At the PBEsol, Reuss's bound, as under hydrostatic pressure level, α-As₂Te₃ shows a bulk modulus of 29 GPa. Measurements on it find a bulk modulus of 24 GPa (powder, high-pressure X-ray diffraction).
At the vdW-DF2 level, alpha-Sc shows a Sc spin magnetic moment ms of 0.00 μB.
At the B3LYP level, AsI₃ (space group #148) (remark: it relaxed far from the starting structure) shows a computed lowest direct bandgap of 3.68 eV.
According to DFT-PBE, K₂Te (space group #225) has an E_form of -1.04 eV/atom.
At the vdW-DF-cx level, CsCl-type OsTi shows an E_form of -0.72 eV/atom.
According to PBE0, Ga₂Y (space group #191) has an atomic volume of 20.9 A^3/atom. In experiments on it, the volume is 21.05 Å³/atom (diffraction).
At the LAK level, marcasite-type OsP2 (space group Pnnm) (on the r2SCAN structure) shows a computed band-gap energy of 1.02 eV. When it is measured, the optical gap is 1.2 eV (ceramic, 298 K, diffuse reflectance).
At the B3LYP level, cubic Laves phase Al₂Lu shows an atomic volume of 19.7 A^3/atom.
At the hybrid DFT (HSE06) level, IrSe₂ (space group #62) shows an E_form of -0.50 eV/atom.
According to LAK, spinel-type C₄K₂N₄Zn has a lattice constant a of 12.426 Å. In the lab, C4K2N4Zn (Fd-3m) shows a = 12.57 Å (H1_1 (spinel type), diffraction).
At the r²SCAN+D3 level, Fe₄P₁₂Pr (space group #204) (remark: 4f moments left out) shows a Fe spin magnetic moment ms of 0.00 μB.
According to DFT (r2SCAN), chalcopyrite CuInSe₂ has an atomic volume of 24.6 A^3/atom. In the lab, it shows a volume of 24.24 Å³/atom (diffraction).
At the PET-OMat (a learned potential that was trained on PBE), at its own relaxed structure and not DFT's level, monoclinic ClKO₃ shows an atomic volume of 18.8 A^3/atom. In the lab, it shows a volume of 17.05 Å³/atom (diffraction).
At the SCAN level, zircon-type O₄PTb shows a bulk modulus of 152 GPa.
According to B3LYP, calcite-type CFeO₃ has a lattice constant a of 4.725 Å and a cell parameter along the c axis of 15.621 Å. Experimentally, it has a = 4.72, c = 15.46 Å (siderite, about 95% CFeO3).
According to DFT (LDA), cubic double perovskite Ba₂MgO₆W has a lattice constant a of 7.987 Å. Experiment gives it a = 8.134 Å (295 K, X-ray diffraction).
According to PBE+D3, MgCr2O4 (space group Fd-3m) has a lattice constant a of 8.334 Å. When it is measured, a = 8.333 Å (picrochromite, spinel, 299 K, X-ray diffraction).
At the B3LYP level, EuKPSe₄ (space group #11) shows a lattice constant a of 7.170 Å, a unit-cell parameter b of 7.223 Å, a cell parameter along the c axis of 9.329 Å and a β of 106.04 degrees. In experiments on it, a = 6.847, b = 6.952, c = 9.044 Å (crystal structure refinement, on the paper's own axes).
At the BEEF-vdW level, rock-salt STh shows an atomic volume of 23.6 A^3/atom. In the lab, STh (Fm-3m) shows a volume of 22.80 Å³/atom (diffraction).
At the DFT (LDA) level, cubic AsGa shows a C33 of 117 GPa, a C44 of 58.6 GPa and a C66 of 58.6 GPa. Experiment gives it a C44 of 59.4 GPa (zinc blende).
At the hybrid DFT (HSE06) level, KI (space group Fm-3m) shows a computed band-gap energy of 4.86 eV. As measured, it has a band gap of 6.0 eV (rocksalt).
According to PBE+D3, Ga₄GePb₄S₁₂ (space group #114) has an E_form of -0.64 eV/atom.
According to HSE06+D3, spinel CdFe₂O₄ (space group #227) has a computed lowest direct bandgap of 3.45 eV. Experiment gives CdFe2O4 (alloy, Fd-3m) a smallest direct gap of 2.1 eV (film, 130 nm, optical absorption).
At the r²SCAN+rVV10 level, hexagonal LuMnO₃ (space group #185) shows a Mn spin magnetic moment ms of 3.16 μB. When it is measured, the ordered moment is 3.3 μB (for Mn, 10 K, neutron powder diffraction).
According to SCAN, cubic F₃KZn has a computed lowest direct bandgap of 6.59 eV.
According to HSEsol, γ-CuI (space group #216) has a transverse optical phonon frequency at the Γ point of 137 cm-1. When it is measured, the zone-centre TO phonon is 124 cm⁻¹ (zincblende).
At the r²SCAN+D3 level, As₂Zn₃ (space group #137) shows a lattice constant a of 8.262 Å and a cell parameter along the c axis of 11.648 Å. In the lab, As2Zn3 (P42/nmc) shows a = 8.32, c = 11.76 Å (Zn3P2 type).
At the HSE06+D3 level, 1T-Te₂Ti (space group #164) shows a computed band-gap energy of 0.00 eV. As measured, it has a band gap of 0 eV (metallic, no gap).
At the RPBE level, CaSnSiO5 (space group C2/c) shows an E_form of -2.31 eV/atom.
At the DFT (LDA) level, B2 ScCu (space group Pm-3m) shows an E_form of -0.28 eV/atom.
At the revPBE level, CePt₂ (space group #227) shows an E_form of -1.01 eV/atom.
According to DFT (r2SCAN), fluorite-type LuH2 (space group Fm-3m) has an atomic volume of 10.4 A^3/atom. Experimentally, it has a volume of 10.62 Å³/atom (diffraction).